DFT results

formula; symmetry; system; functional; remark; result; measured
Al2BP3; I-4m2, #119; neutral interstitial P (P_i), periodic cell with 30 atoms; PBEsol; -; "total magnetic moment per cell 0.926 μ_B; largest on-site spin moment 0.177 μ_B"; -
(11-20)-oriented Si2GeSn surface; R3m, #160; d_slab = 6.1 Å, hydrogen termination; LDA; -; calculated smallest valence-to-conduction band gap at the same k-point 1.460 eV; -
Ga4Te3S; P3m1, #156; neutral missing Ga atom (VGa) (site 1 of 4), biaxially strained by -2% in the (0001) plane, cell of 32 atoms; PBE+D3(BJ); -; "calculated largest eigenvalue gap in the neighborhood of the Fermi level 0.262 eV; calculated highest occupied to lowest unoccupied eigenvalue gap 0.000 eV"; -
Mn2ZnS3 (manganese zinc sulfide); Immm, #71; -; PET-OMat-S (machine-learned potential); not the ground state; lowest q = 0 optical phonon frequency ν_opt (minus sign if imaginary) 60.67 cm-1; -
Al2PAs; R3m, #160; -; PBEsol; -; calculated band gap E_g 1.25 eV; -
epsilon-HfH2; I4/mmm; (100) surface, 5.2 Å film; PBEsol; -; "geometric slab thickness excluding atomic radii 3.524 Å; smallest interatomic separation 1.885 Å"; -
Ga3AlN4 (gallium aluminum nitride); Cm, #8; -; PBEsol; -; direction-averaged hole mass m_h (harmonic mean) 0.570 m_0; -
(0 0 1)-oriented zirconium titanate surface; C2/m, #12; t_film = 19.4 Å; AM05; -; calculated smallest valence-to-conduction band gap at the same k-point 2.949 eV; bulk ZrTiO4 (alloy, Pbcn): band gap = 3.65 eV (diffuse reflectance at room temperature)